{"formula": "AgCuBr2", "sg": "P3m1", "case": "+1.5% biaxial strain in the (0001) plane", "xc": "DFT (PBE)", "cell parameter a [angstrom]": 4.236, "c-axis length [angstrom]": 7.053, "density [g/cm^3]": 5.018, "average nearest-neighbour interatomic distance [angstrom]": 2.546, "minimum distance from Cu to its nearest neighbors [angstrom]": 2.475, "longest Cu–X distance (X = first-shell neighbor) [angstrom]": 2.542}
{"formula": "rhombohedral Sc2InAl2N5 (scandium indium aluminum nitride)", "sg": "R-3m", "xc": "DFT (PBE)", "cell parameter a [angstrom]": 3.104, "c-axis length [angstrom]": 38.10, "density [g/cm^3]": 5.151, "average nearest-neighbour interatomic distance [angstrom]": 2.166, "minimum distance from N to its nearest neighbors [angstrom]": 2.107, "longest N–X distance (X = first-shell neighbor) [angstrom]": 2.314}
{"formula": "willemite-II Si3N4", "sg": "I-43d", "case": "-0.5% biaxial strain in the (111) plane", "xc": "DFT (PBE)", "cell parameter a [angstrom]": 6.471, "density [g/cm^3]": 3.439, "average nearest-neighbour interatomic distance [angstrom]": 1.750, "minimum distance from N to its nearest neighbors [angstrom]": 1.749, "longest N–X distance (X = first-shell neighbor) [angstrom]": 1.754, "relative change in the (111) interplanar spacing [%]": 0.214, "expt.": "unstrained Si3N4 (β, P63/m): density = 3.2 g/cm³ (whisker)"}
{"formula": "monoclinic InS (indium monosulfide)", "sg": "C2/m", "case": "+1% biaxial strain in the (010) plane", "xc": "PBE+D3(BJ)", "cell parameter a [angstrom]": 11.79, "lattice constant b [angstrom]": 3.943, "c-axis length [angstrom]": 4.286, "density [g/cm^3]": 5.244, "average nearest-neighbour interatomic distance [angstrom]": 2.565, "minimum distance from In to its nearest neighbors [angstrom]": 2.565, "expt.": "unstrained InS (orthorhombic, Pnnm): density = 5.2 g/cm³ (298 K)"}
{"formula": "orthorhombic Sr4Ni6MoO16 (strontium nickel molybdenum oxide)", "sg": "Fmm2", "xc": "PBE+U", "cell parameter a [angstrom]": 13.84, "lattice constant b [angstrom]": 13.86, "c-axis length [angstrom]": 9.820}
{"formula": "rhombohedral Ag4MnNi3O8 (silver manganese nickel oxide)", "sg": "R-3m", "xc": "PBE+U", "cell parameter a [angstrom]": 6.015, "c-axis length [angstrom]": 17.17}
{"formula": "tetragonal ordered Ga0.5Al0.5Bi", "sg": "P-4m2", "case": "-2% uniaxial strain along [001]", "xc": "DFT (PBE)", "cell parameter a [angstrom]": 4.597, "c-axis length [angstrom]": 6.293, "density [g/cm^3]": 6.428, "average nearest-neighbour interatomic distance [angstrom]": 2.784, "minimum distance from Bi to its nearest neighbors [angstrom]": 2.783, "longest Bi–X distance (X = first-shell neighbor) [angstrom]": 2.787}
{"formula": "tetragonal YNi2B2C (yttrium nickel borocarbide)", "sg": "I4/mmm", "xc": "DFT (PBE)", "cell parameter a [angstrom]": 3.545, "c-axis length [angstrom]": 10.40, "density [g/cm^3]": 6.095, "average nearest-neighbour interatomic distance [angstrom]": 1.862, "minimum distance from B to its nearest neighbors [angstrom]": 1.495, "longest B–X distance (X = first-shell neighbor) [angstrom]": 1.495, "expt.": "a = 3.526 Å (298 K)"}
{"formula": "TiAl", "sg": "P-6m2", "xc": "DFT (PBEsol)", "cell parameter a [angstrom]": 2.848, "c-axis length [angstrom]": 4.621, "density [g/cm^3]": 3.829, "average nearest-neighbour interatomic distance [angstrom]": 2.836, "expt.": "TiAl (P4/mmm): density = 3.91 g/cm³"}
{"formula": "Y3Ni13B2", "sg": "P6/mmm", "xc": "DFT (PBEsol)", "cell parameter a [angstrom]": 4.875, "c-axis length [angstrom]": 10.78, "density [g/cm^3]": 7.869, "average nearest-neighbour interatomic distance [angstrom]": 2.302, "minimum distance from B to its nearest neighbors [angstrom]": 2.022, "longest B–X distance (X = first-shell neighbor) [angstrom]": 2.022, "expt.": "a = 4.959, c = 10.919 Å (233 K, neutron powder diffraction)"}
{"formula": "rhombohedral Zr3Mo2N5 (zirconium molybdenum nitride)", "sg": "R-3m", "case": "at 2 GPa", "xc": "DFT (PBEsol)", "cell parameter a [angstrom]": 3.161, "c-axis length [angstrom]": 37.78, "density [g/cm^3]": 8.162, "average nearest-neighbour interatomic distance [angstrom]": 2.207, "minimum distance from Mo to its nearest neighbors [angstrom]": 2.186, "longest Mo–X distance (X = first-shell neighbor) [angstrom]": 2.190}
{"formula": "monoclinic NbVO5 (niobium vanadium oxide)", "sg": "Cc", "case": "+4.5% uniaxial strain along [001]", "xc": "DFT (PBE)", "cell parameter a [angstrom]": 12.31, "lattice constant b [angstrom]": 4.805, "c-axis length [angstrom]": 5.840, "density [g/cm^3]": 4.433, "average nearest-neighbour interatomic distance [angstrom]": 1.776, "minimum distance from Nb to its nearest neighbors [angstrom]": 1.814}
{"formula": "Sr2Mn3P4", "sg": "Ibam", "xc": "DFT (PBE)", "cell parameter a [angstrom]": 11.09, "lattice constant b [angstrom]": 11.31, "c-axis length [angstrom]": 5.401}
{"formula": "rhombohedral WMoN (tungsten molybdenum nitride)", "sg": "R3m", "case": "at 1.5 GPa", "xc": "DFT (PBEsol)", "cell parameter a [angstrom]": 2.871, "c-axis length [angstrom]": 14.89, "density [g/cm^3]": 13.77, "average nearest-neighbour interatomic distance [angstrom]": 2.138, "minimum distance from Mo to its nearest neighbors [angstrom]": 2.138, "longest Mo–X distance (X = first-shell neighbor) [angstrom]": 2.138}
{"formula": "rhombohedral ordered In0.2Ga0.8As", "sg": "R3m", "xc": "DFT (PBEsol)", "cell parameter a [angstrom]": 4.061, "c-axis length [angstrom]": 49.87, "density [g/cm^3]": 5.373, "average nearest-neighbour interatomic distance [angstrom]": 2.464, "minimum distance from In to its nearest neighbors [angstrom]": 2.561, "longest In–X distance (X = first-shell neighbor) [angstrom]": 2.626}
{"formula": "olivine LFP", "case": "-2% biaxial strain in the (001) plane", "xc": "DFT (PBEsol)", "remark": "not the ground state", "cell parameter a [angstrom]": 10.03, "lattice constant b [angstrom]": 5.845, "c-axis length [angstrom]": 4.745, "density [g/cm^3]": 3.768, "average nearest-neighbour interatomic distance [angstrom]": 1.687, "minimum distance from P to its nearest neighbors [angstrom]": 1.531, "expt.": "LiFePO4 (Pnma): a = 10.316, b = 6.01, c = 4.699 Å (293 K, diffraction, on the paper's own axes); unstrained LiFePO4 (olivine, Pnma): density = 3.6 g/cm³ (theoretical (X-ray) density)"}
{"formula": "orthorhombic Sc3Nb3Ni10B4 (scandium niobium nickel boride)", "sg": "Amm2", "xc": "DFT (PBE)", "cell parameter a [angstrom]": 2.922, "lattice constant b [angstrom]": 13.12, "c-axis length [angstrom]": 12.78}
{"formula": "cubic barium tin oxide", "sg": "Pm-3m", "xc": "DFT (PBE)", "cell parameter a [angstrom]": 4.174, "density [g/cm^3]": 6.940, "average nearest-neighbour interatomic distance [angstrom]": 2.260, "minimum distance from Sn to its nearest neighbors [angstrom]": 2.087, "longest Sn–X distance (X = first-shell neighbor) [angstrom]": 2.087, "expt.": "a = 4.116 Å (cubic perovskite), density = 7.24 g/cm³"}
{"formula": "orthorhombic SnFeGe (tin iron germanide)", "sg": "Ima2", "case": "spins ferromagnetic", "xc": "DFT (PBE)", "cell parameter a [angstrom]": 5.134, "lattice constant b [angstrom]": 6.272, "c-axis length [angstrom]": 6.244, "density [g/cm^3]": 8.165, "average nearest-neighbour interatomic distance [angstrom]": 2.627}
{"formula": "cubic Be4TeO7", "sg": "F-43m", "xc": "DFT (PBEsol)", "cell parameter a [angstrom]": 7.605, "density [g/cm^3]": 4.163, "average nearest-neighbour interatomic distance [angstrom]": 1.655, "expt.": "a = 7.577 Å (diffraction), density = 4.2 g/cm³ (cubic, powder, measured density)"}
{"formula": "Sc3Al2N5", "sg": "I4/mmm", "xc": "DFT (PBEsol)", "cell parameter a [angstrom]": 3.075, "c-axis length [angstrom]": 21.59, "density [g/cm^3]": 4.211, "average nearest-neighbour interatomic distance [angstrom]": 2.112}
{"formula": "LuGe2", "sg": "Cmmm", "case": "+1% biaxial strain in the (100) plane", "xc": "DFT (r2SCAN)", "cell parameter a [angstrom]": 3.854, "lattice constant b [angstrom]": 15.90, "c-axis length [angstrom]": 3.983, "density [g/cm^3]": 8.716, "average nearest-neighbour interatomic distance [angstrom]": 2.737, "minimum distance from Ge to its nearest neighbors [angstrom]": 2.515}
{"formula": "AuCu3Ge4", "sg": "P2/m", "case": "+1.5% uniaxial strain along [100]", "xc": "DFT (PBEsol)", "cell parameter a [angstrom]": 5.112, "lattice constant b [angstrom]": 3.881, "c-axis length [angstrom]": 6.547, "density [g/cm^3]": 8.670, "average nearest-neighbour interatomic distance [angstrom]": 2.493, "minimum distance from Ge to its nearest neighbors [angstrom]": 2.444}
{"formula": "body-centered cubic rubidium", "xc": "DFT (PBEsol)", "cell parameter a [angstrom]": 5.572, "density [g/cm^3]": 1.641, "average nearest-neighbour interatomic distance [angstrom]": 4.825, "expt.": "a = 5.7 Å (bcc), density = 1.53 g/cm³ (cubic)"}